Simulation summary

| Compound | Space group | experimental value | Method | Remark | Bulk over shear modulus | Longitudinal sound speed [km/s] | Transverse sound speed [km/s] | Mean sound speed [km/s] | Debye temperature [K] | Minimum lattice thermal conductivity [W/(m K)] |
|---|---|---|---|---|---|---|---|---|---|---|
| CuPSe4 | C2/c | - | r2SCAN+rVV10 | - | 2.42 | 2.52 | 1.30 | 1.46 | 145 | 0.32 |
| MnFeRu2 | P4/mmm | - | r2SCAN meta-GGA | metallic, and in good metals electrons carry most of the heat | 2.13 | 6.00 | 3.22 | 3.60 | 453 | 1.2 |
| FeSi2 | Fm-3m | FeSi2 (Cmce): mean speed of sound = 5.663 km/s (average sound velocity), Debye temperature = 613 K (calorimetric) | r2SCAN meta-GGA | metallic, and in good metals electrons carry most of the heat | 4.10 | 6.43 | 2.76 | 3.11 | 395 | 1.2 |
| Ba2MgIrO6 | Fm-3m | - | r2SCAN meta-GGA | - | 1.67 | 5.71 | 3.30 | 3.66 | 461 | 1.2 |
| Mg6Se5S | C2/m | - | r2SCAN meta-GGA | - | 1.42 | 5.77 | 3.48 | 3.85 | 422 | 0.96 |
| BaPr2In2O7 | P42/mnm | - | r2SCAN meta-GGA | - | 2.34 | 5.59 | 2.92 | 3.26 | 393 | 1.0 |
| Ca2LaMoO6 | P21/c | - | r2SCAN+U | - | 2.37 | 6.50 | 3.38 | 3.78 | 470 | 1.3 |
| ordered Zr0.5Ti0.5O2 | P21/c | - | r2SCAN meta-GGA | - | 2.03 | 8.64 | 4.71 | 5.25 | 691 | 2.0 |
| Mn2CoAl | F-43m | - | r2SCAN meta-GGA | - | 1.14 | 5.94 | 3.78 | 4.15 | 534 | 1.4 |
| SbAsSe3 | P21/m | - | r2SCAN+rVV10 | - | 2.17 | 2.65 | 1.42 | 1.58 | 159 | 0.35 |
| BiAlV2O8 | P-3m1 | - | r2SCAN meta-GGA | - | 2.98 | 5.94 | 2.86 | 3.21 | 404 | 1.2 |
| SrAgTeF | P4/nmm | - | r2SCAN meta-GGA | - | 2.23 | 3.63 | 1.93 | 2.15 | 226 | 0.52 |